DFT results

ZrGeTe4 (#36), (110) surface plane, 11.5 Å thick; LDA (remark: doubtful: it includes the strain energy of another functional's geometry); surface formation energy: 0.71 J/m²
MgCd2C3N6 (#12); LDA (remark: doubtful: it includes the strain energy of another functional's geometry); formation enthalpy: -0.32 eV per atom
BaAlGe (#187); optB88-vdW; calculated band-gap energy: 0.00 eV; vs measured: band gap 0 eV (a metal, no gap)
TiSiO4 (#65); PBEsol; lattice parameter a: 6.239 Å; lattice parameter b: 6.294 Å; cell parameter along the c axis: 2.785 Å
HfGe (#164), substitutional arsenic impurity at the germanium site, 25% As doping; PBE; DOS within ~0.4 eV of EF: 0.717 states/eV per atom
HfGeSn4N8 (#6); PET-OMat-S (machine-learned potential); highest Γ-point phonon frequency of the simulation cell: 797.6 cm⁻¹; excess enthalpy over a mechanical mixture of P21/m GeSn2N4 and P21/m HfSn2N4: 25.32 meV/atom
InAlB2Sb4 (#8), (010) surface plane, 6.1 Å thick; r²SCAN; IP: 4.04 eV
BiSbSeTe2 (#160), two-dimensional crystal, 1-layer; PBE+D3(BJ) (remark: doubtful); CBM depth below vacuum: 4.66 eV
Cs4I3Br (#221); PBEsol; θD from the mean sound velocity: 97.49 K
wurtzite MgTe, (10-10) surface plane, 12.0 Å thick; PBE; CBM depth below vacuum: 3.40 eV
TaMoSe4 (#187), (0001) biaxial strain, ε∥ = -0.75%; PBE+D3(BJ); DOS within ~0.4 eV of EF: 0.370 states/eV per atom
Hf4PtCd (#12), (100) surface plane, 5.8 Å thick; PBEsol; DOS within ~0.2 eV of EF: 2.108 states/eV per atom